[DFT (LDA)] TaNbO5 (Pmc21), O-site N (next to 1 Nb and 2 Ta), substitution level 1/20: net spin moment of the cell = 1 μB, largest spin moment on one atom = 0.617 μB
[DFT (LDA)] 3C-silicon carbide (F-43m), Si-site Sn, substitution level 1/27: substitution energy = 2.98 eV
[DFT-PBE] GaAlS3 (P-1), neutral missing S atom (next to 1 Al and 2 Ga), 30-atom simulation cell: mean outward shift of the defect site's first shell of neighbours = -0.155 Å, largest shift of a host atom = 0.516 Å
[PET-MAD-S 1.6 (machine-learned potential)] cubic gallium nitride: volume = 11.4 Å³ per atom [lab value: GaN (P63mc): volume 11.52 Å³/atom (diffraction)]
[DFT-HSE06] (001) rock salt cadmium sulfide surface (Fm-3m), 10.8 Å thick: theoretical band gap = 1.32 eV [lab value: bulk CdS (P63mc): band gap 2.4 eV (bulk)]
[DFT-PBEsol] (100) WVO4 surface (Cmmm), 9.9 Å thick (remark: not the ground state): density of states within about 0.2 eV of the Fermi level = 0.439 states/eV per atom, spin polarisation near the Fermi level = 20.48 %, largest spin moment on one atom = 0.976 μB
[DFT-PBE] (11-20) GaAlP2 surface (P3m1), 9.7 Å thick: electron affinity = 3.98 eV
[MACE-MPA-0 (machine-learned potential)] Pd2GeSi (Pmn21): bulk modulus = 124 GPa
[DFT-HSE06] Zn2Cd3S4Te (I-4m2): theoretical widest gap near the Fermi level = 1.343 eV, theoretical gap between filled and empty levels = 1.343 eV
[SevenNet-l3i5 (machine-learned potential)] GeC2Si3N8 (Pm): volume = 9.5 Å³ per atom
[DFT (LDA)] Al2AsSb (P3m1), (11-20) surface, 8.4 Å film (remark: doubtful: it includes the strain energy of another functional's geometry): surface energy = 0.65 J/m²
[PET-OMAD-S (machine-learned potential)] Cu2ZrWO6 (R-3): shear modulus (Hill average) = 71.59 GPa, Young's modulus (Hill average) = 192.7 GPa, elastic constant C11 = 353.1 GPa, elastic constant C12 = 176.2 GPa, elastic constant C13 = 156.6 GPa, elastic constant C33 = 236.2 GPa